Formula, Space group, Functional, Remark, Formation enthalpy [eV per atom], measured
HfZrSiGe, Pmma, r²SCAN, -, -0.53, -
CsI₃Pb, Pm-3m, PET-OMAD-S (machine-learned potential), -, -1.12, CsI3Pb (Pnma): formation enthalpy = -538.9 kJ/mol (solution calorimetry in DMSO)
HfMn₂Si₂Zr, P-62m, GGA-PBE, -, -0.68, -
N₂NbV, P4/mmm, MACE-MPA-0 (machine-learned potential), -, -0.93, -
Al2PSb, P-4m2, LDA, -, -0.35, -
Pb₅S₄Se, I-4m2, RPBE, -, -0.45, -
As₂Ca₂CrO₉, P2₁/m, PBE+U, -, -2.38, -
CuN₂NaTi, P-4m2, GGA-PBE, doubtful: it includes the strain energy of another functional's geometry, -0.60, -
AuCs₂I₆In, P4/mmm, MACE-MPA-0 (machine-learned potential), -, -0.96, -
Ta2WC3, Cmcm, GGA-PBEsol, -, -0.39, -
Sn5Ge2Si3, R3m, PBEsol+SOC, doubtful: it includes the strain energy of another functional's geometry, 0.12, -
InAlAsBi, P3m1, GGA-PBE, -, -0.10, -